{"compound": "cristobalite-type germanium oxide", "space_group": "P41212", "measured": "GeO2 (rutile structure, P42/mnm): bulk modulus = 257.6 GPa (298 K, adiabatic)", "method": "DFT (PBEsol)", "bulk modulus [GPa]": 18}
{"compound": "Mg2ZnO3(0 0 1) surface", "space_group": "I4/mmm", "system": "19.0 Å thick film", "method": "DFT (LDA)", "computed band gap [eV]": 2.0}
{"compound": "willemite-II trisilicon tetranitride", "system": "neutral Si-on-N antisite defect, periodic cell with 28 atoms", "method": "DFT (PBE)", "net spin moment of the cell [μB]": 1, "largest spin moment on one atom [μB]": 0.719}
{"compound": "orthorhombic tridymite (silicon(IV) oxide)", "space_group": "C2221", "system": "(1 1 0) facet, 13.1 Å thick film", "measured": "SiO2 (amorphous, fused silica): mean surface energy = 0.3 J/m² (approximate, solid-vapour)", "method": "MACE-MPA-0+D3(BJ) (machine-learned potential)", "surface energy [J/m²]": 1.8}
{"compound": "MnP-type nickel monogermanide(1 0 0) surface", "system": "10.8 Å thick film", "method": "DFT (r2SCAN)", "density of states within about 0.2 eV of the Fermi level [states/eV per atom]": 0.416}
{"compound": "AuAg3In2", "space_group": "Pm", "method": "DFT (r2SCAN)", "density of states within about 0.4 eV of the Fermi level [states/eV per atom]": 0.283}
{"compound": "CuAl6", "space_group": "C2/m", "system": "neutral Cu-site vacancy, 35-atom simulation cell, Al-rich chemical potentials", "method": "DFT (PBEsol)", "defect formation energy [eV]": 0.7}
{"compound": "Mo4SSe7", "space_group": "P3m1", "system": "neutral Se-on-Mo antisite (site 1 of 4), 36-atom cell, from the pure elements", "method": "DFT (LDA)", "remark": "doubtful: it includes the strain energy of another functional's geometry", "defect formation energy [eV]": 5.0}
{"compound": "cubic BaSnO3", "space_group": "Pm-3m", "measured": "longitudinal speed of sound = 6373 m/s (cubic, ceramic, about 95% dense, ultrasonic pulse-echo), transverse speed of sound = 3.82 km/s (polycrystal, 95% dense, 295 K, ultrasonic pulse-echo), Debye temperature = 522 K (cubic, ceramic, from elastic constants, about 95% dense, ultrasonic pulse-echo)", "method": "DFT (PBE)", "longitudinal speed of sound in a polycrystal [km/s]": 6.035, "transverse speed of sound in a polycrystal [km/s]": 3.575, "elastic Debye temperature [K]": 482.4}
{"compound": "Hf2SnS3Se3", "space_group": "Cm", "method": "DFT (PBE)", "remark": "doubtful: the gap is so narrow that the bands may be inverted", "mean electron mass [electron masses]": 0.50}
{"compound": "Nb3VO8", "space_group": "Immm", "method": "DFT (LDA)", "net moment [μB per atom]": 0.2}
{"compound": "wurtzite gallium monoarsenide", "measured": "GaAs (zincblende, F-43m): band gap = 1.4 eV", "method": "hybrid DFT (HSE06)", "computed smallest direct gap [eV]": 1.458}
{"compound": "PdNiSi2", "space_group": "Pmc21", "system": "(010) surface, 11.7 Å film", "method": "DFT (PBEsol)", "work function [eV]": 4.4}
{"compound": "SrCaCrReO6", "space_group": "F-43m", "method": "DFT (PBE)", "remark": "doubtful", "computed band gap [eV]": 0.0}
{"compound": "O3-NaScO2(11-20) surface", "space_group": "R-3m", "system": "9.4 Å thick film", "method": "DFT (LDA)", "computed smallest direct gap [eV]": 3.127}
{"compound": "NiCu", "space_group": "P-6m2", "system": "(11-20) surface, 4.9 Å film", "method": "DFT (PBEsol)", "work function [eV]": 4.6}
{"compound": "RhCo", "space_group": "P63/mmc", "method": "MACE-MPA-0 (machine-learned potential)", "lowest optical phonon at the zone centre (negative if imaginary) [cm⁻¹]": 98.41}
{"compound": "Hf2V2GeSi", "space_group": "P4mm", "system": "neutral Hf-site vacancy (13-fold site), periodic cell with 24 atoms", "method": "r²SCAN+SOC", "density of states within about 0.4 eV of the Fermi level [states/eV per atom]": 0.577}
{"compound": "GeBi2Te4", "space_group": "R3m", "measured": "GeBi2Te4 (R-3m): band gap = 0.2 eV", "method": "hybrid DFT (HSE06)", "remark": "doubtful: the step to a band edge, which was taken from another method's bands, may not hold here", "computed band gap [eV]": 0.5}
{"compound": "Zn2SeTe", "space_group": "P3m1", "method": "DFT (PBE)", "mean electron mass [electron masses]": 0.08}
{"compound": "carborundum (SiC)", "space_group": "P3m1", "system": "P dopant on a C site (site 4 of 5), 1/20 substitution", "method": "SevenNet-l3i5 (machine-learned potential)", "substitution energy [eV]": 1.5}
{"compound": "SiGe3", "space_group": "P3m1", "system": "(11-20) surface, 8.0 Å film, hydrogen-capped", "method": "DFT (PBEsol)", "computed band gap [eV]": 1.5}
{"compound": "W2S3Se", "space_group": "Pm", "method": "PBE+D3(BJ)", "volume [Å³ per atom]": 18}
{"compound": "SnMgO2(0 1 0) surface", "space_group": "P21/m", "system": "5.3 Å thick film", "method": "HSE06@PBE", "ionization potential [eV]": 5.2}
{"compound": "BaNCSCl", "space_group": "P21/m", "system": "(010) surface, 9.1 Å film", "method": "RPBE", "ionization potential [eV]": 5.6}
{"compound": "Mg2AlB6", "space_group": "P6/mmm", "system": "neutral B-site vacancy (site 1 of 2), 36-atom supercell, elemental reference states", "method": "DFT (PBE)", "remark": "doubtful: it includes the strain energy of another functional's geometry", "defect formation energy [eV]": 2.5}
{"compound": "zirconium(IV) silicate (ZrSiO4)", "space_group": "I-4m2", "measured": "ZrSiO4 (zircon, I41/amd): static permittivity = 12.5", "method": "DFT (PBEsol)", "static permittivity": 4}
{"compound": "silver(I) perrhenate (AgReO4)", "space_group": "I41/a", "system": "(0 0 1) facet, 5.7 Å thick film", "method": "SevenNet-0 (machine-learned potential)", "surface energy [J/m²]": 0.1}
{"compound": "Pt2NiCd(0 1 0) surface", "space_group": "C2/m", "system": "8.3 Å thick film", "method": "DFT (LDA)", "mean distance to the nearest neighbour [Å]": 2.562, "distance between the film's outermost nuclei [Å]": 7.337, "shortest distance between two atoms [Å]": 2.442}
{"compound": "Hf3TaNb2C6", "space_group": "P-3m1", "system": "neutral Hf-site vacancy (site 1 of 2), 36-atom supercell, elemental reference states", "method": "SevenNet-0 (machine-learned potential)", "defect formation energy [eV]": 5.5}
{"compound": "Sn2GeSiO8", "space_group": "P2", "system": "neutral Sn-site vacancy (site 1 of 2), 48-atom supercell, elemental reference states", "method": "PET-OMat-S (machine-learned potential)", "defect formation energy [eV]": 10.3}
{"compound": "TaNbCN(11-20) surface", "space_group": "P3m1", "system": "6.0 Å thick film", "method": "DFT (r2SCAN)", "work function [eV]": 4.1}